Simulation summary

Zr2I5Br (space group Amm2) by r2SCAN+D3(BJ) => average volume per atom 37.7 Å³ per atom
cupric molybdate (space group Cmcm, #63), (100) surface plane, 8.4 Å film by r2SCAN+rVV10 (remark: doubtful) => maximum spin magnetic moment on a single atom 0.483 μ_B
Ag-Au-Sn compound AgAuSn (space group F-43m, #216), (110) surface plane, 9.0 Å film by r2SCAN meta-GGA => average nearest-neighbor distance 2.739 Å, extent of the slab's atomic coordinates along the surface normal 7.174 Å, minimum distance between any two atoms 2.694 Å
actinium cadmium bismuth oxide AcCd2BiO6 (space group R3, #146) by HSE06 hybrid DFT (remark: doubtful) => theoretical largest energy gap near the Fermi level 2.186 eV
yttrium niobium nitride Y4NbN5 (space group I4, #79), (110) surface plane, 5.3 Å film by DFT (PBEsol) => γ_surf 1.88 J/m2
beryllium mercury zinc sulfide Be2HgZn3S6 (space group C2, #5) by PET-MAD-S 1.6+D3(BJ) (machine-learned potential) => shear modulus (VRH average) 38.08 GPa, isotropic Young's modulus in the Voigt–Reuss–Hill (VRH) scheme 98.46 GPa, ν_H 0.293, aggregate compressional wave velocity V_P 5.312 km/s, isotropic aggregate V_S 2.876 km/s, elastic Debye temperature θ_D 362.9 K
K2Hg2AsSb (space group P3m1), (11-20) surface, 7.0 Å film by PET-OMat-S (machine-learned potential) => γ_surf 0.25 J/m2
Sr-Ca-La-Ir compound Sr2CaLaIr (space group P4/mmm, #123), neutral iridium-site vacancy (V_{Ir}), 30-atom cell, from the pure elements by vdW-DF (remark: doubtful: it includes the strain energy of another functional's geometry) => formation energy E_f 1.49 eV
double perovskite LiLa2NbO6 by HISS => theoretical direct band gap 6.000 eV
Cu2SnS2Se (space group Cmc21) by HSE06 hybrid DFT => effective mass of electrons 0.10 mₑ
In4NP3 (space group P3m1, #156), (11-20) surface plane, 4.0 Å film by r2SCAN meta-GGA => γ_surf 0.45 J/m2
Ga3AlN2P2 (space group P3m1, #156), oxygen at the nitrogen position (O_{N}) (next to 1 Al and 3 Ga), 1 in 8 by SCAN (remark: doubtful: it includes the strain energy of another functional's geometry) => energy of substitution -1.74 eV
Ru2CoCu (space group P-6m2), neutral Co-on-Cu antisite, 36-atom cell by SOGGA => density of states within about 0.4 eV of the Fermi energy 1.142 states/eV per atom, spin polarization P close to the Fermi level 9.62 %, maximum spin magnetic moment on a single atom 1.163 μ_B
TiRu2Ge (space group Fm-3m) by r2SCAN meta-GGA => lattice parameter a 6.045 Å, ρ_calc 9.699 g cm⁻³, average nearest-neighbor distance 2.618 Å, mean Ge–neighbor distance (8 nearest neighbors) 2.618 Å [experiment: a = 6.034 Å (polycrystal, 300 K, powder X-ray diffraction)]
In2GaPSb2 (space group P3m1, #156), (11-20) surface plane, 4.4 Å film by MACE-MPA-0 (machine-learned potential) => γ_surf 0.36 J/m2
lead metastannate (space group R-3, #148), (11-20) surface plane, 8.2 Å film by r2SCAN+rVV10 => conduction band minimum below the vacuum level 3.50 eV
Ca-Pd-Sn compound Ca3Pd2Sn3 (space group C2/m, #12), (010) surface plane, 6.9 Å film by HSE12s => E_vac − E_F 3.81 eV
Ni-Cu-Al compound NiCu5Al4 (space group Cm, #8), (010) surface plane, 4.1 Å film by WC (remark: doubtful: it includes the strain energy of another functional's geometry) => γ_surf 1.73 J/m2
Sc-Mn-Rh compound Sc2MnRh3 (space group Cmmm, #65) by DFT (PBEsol) => lattice parameter a 4.361 Å, unit-cell parameter b 13.14 Å, c-axis length 3.179 Å, ρ_calc 8.266 g cm⁻³, average nearest-neighbor distance 2.666 Å, minimum distance between any two atoms 2.655 Å
TiCoSi (space group P-62m), Li substituting for Co, 1 in 9 by TM => density of states within about 0.4 eV of the Fermi energy 0.671 states/eV per atom
Rh-Pd-In compound RhPd2In4 (space group I4/mmm, #139), neutral rhodium-site vacancy (V_{Rh}), 28-atom cell by HSE06 hybrid DFT => density of states within about 0.4 eV of the Fermi energy 0.349 states/eV per atom
γ′-trinickel aluminide, gold at the nickel position (Au_{Ni}), 1 in 24 by r2SCAN+rVV10 => density of states within about 0.4 eV of the Fermi energy 0.598 states/eV per atom, spin polarization P close to the Fermi level -51.44 %, net spin magnetization integrated over the cell 6.623 μ_B, maximum spin magnetic moment on a single atom 0.405 μ_B
PbCdBr2I2 (space group C2/m, #12), two-dimensional (2D) nanosheet, 3 layers by r2SCAN+D3(BJ) => conduction band minimum below the vacuum level 3.67 eV
Sc-Ag-Zn-In compound Sc4AgZn2In (space group R-3m, #166), tin at the zinc position (Sn_{Zn}), 1 in 8 by r2SCAN meta-GGA => density of states within about 0.4 eV of the Fermi energy 0.736 states/eV per atom
copper molybdenum selenide Cu2MoSe4 (space group I-42m, #121), neutral copper-site vacancy (V_{Cu}), 35-atom cell, from the pure elements by rVV10 => formation energy E_f 1.08 eV
Na8Mo2N4S3O (space group P1) by r2SCAN meta-GGA => formation enthalpy -0.98 eV/atom
zirconium iridium germanide ZrIrGe (space group Pnma, #62) by rev-vdW-DF2 => formation enthalpy -0.90 eV/atom
SnGeSeTe (space group Cc) by DFT-LDA (remark: doubtful: the gap is so narrow that the bands may be crossed or inverted) => theoretical E_g 0.14 eV
Cu2HgSiS4 (space group Pmn21), V substituting for Cu, 1 in 8 by DFT (PBEsol) => theoretical HOMO-LUMO energy gap ΔE_HL 0.025 eV
Ru2GeSn (space group P4/mmm), neutral Ru vacancy, 32-atom cell, from the pure elements by PET-OMat-S (machine-learned potential) => formation energy E_f 0.65 eV
iron germanide Fe13Ge3 (space group Pm-3m, #221), antimony at the germanium position (Sb_{Ge}), 1 in 6 by r2SCAN meta-GGA => energy of substitution 0.79 eV
zirconium niobium molybdenum carbide Zr6NbMoC8 (space group C2/m, #12), sulfur at the carbon position (S_{C}) (site 2 of 4), 1 in 24 by HSE06 hybrid DFT (remark: doubtful: the cell's symmetry or starting geometry may have kept it from a lower structure) => density of states within about 0.4 eV of the Fermi energy 0.185 states/eV per atom